Simulation summary

Experiment gives unstrained SnV3 (Pm-3n) a volume of 15.39 Å³/atom (diffraction). Calculations on A15 SnV3 ((001) in-plane biaxial strain of -0.5%) with PBEsol yield a volume of 14.7 Å^3/atom.

With LDA, we obtain for TaCs2FrO4 (I-42m, no. 121) a volume of 24.3 Å^3/atom.

Calculations on Mo3Ta2 (I4/mmm, no. 139) with EAM (force field) yield a volume of 16.5 Å^3/atom.

Calculations on GaSc2N3 (P2_1/m, no. 11) with PET-OMAD-S (machine-learned potential) yield a volume of 10.6 Å^3/atom.

Calculations on Al2In2SbAs3 (P-4m2, no. 115) (+0.75% uniaxial deformation along [001]) with HSE06 yield a volume of 27.1 Å^3/atom.

Calculations on Co3Ru3MoTi (P-4m2, no. 115) with PBEsol yield a volume of 12.5 Å^3/atom.

Calculations on CaMgSe2 (Cmcm) with r2SCAN yield a volume of 25.5 Å^3/atom.

Calculations on Zr2Ir3Cd2 (R-3m) (-2.4% uniaxial strain along [1-100]) with HSEsol yield a volume of 18.2 Å^3/atom.

Calculations on Zn2ZrY (P4/mmm, no. 123) with N12 yield a volume of 20.0 Å^3/atom.

Calculations on NiRuSc2 (P4/mmm, no. 123) with HSE06 yield a volume of 16.0 Å^3/atom.

Experimentally, unstrained AlSb (F-43m) has a volume of 28.86 Å³/atom (diffraction). With r2SCAN, we obtain for AlSb (F-43m, no. 216) ((110) in-plane biaxial strain of +0.8%) a volume of 29.9 Å^3/atom.

Calculations on AgGeSeS2 (C2/m, no. 12) ((001) in-plane biaxial strain of +3%) with rVV10 yield a volume of 24.4 Å^3/atom.

Calculations on Zn3HgBe2Te6 (P3m1, no. 156) with HSE06 yield a volume of 27.8 Å^3/atom.

With HISS, we obtain for YLa3O6 (Cm, no. 8) a volume of 15.6 Å^3/atom.

Calculations on Li2KF3 (Immm, no. 71) ((010) in-plane biaxial strain of +0.8%) with HSE06 yield a volume of 11.7 Å^3/atom.

With EAM (force field), we obtain for Mo3CuAl2 (P2/m) a volume of 16.4 Å^3/atom.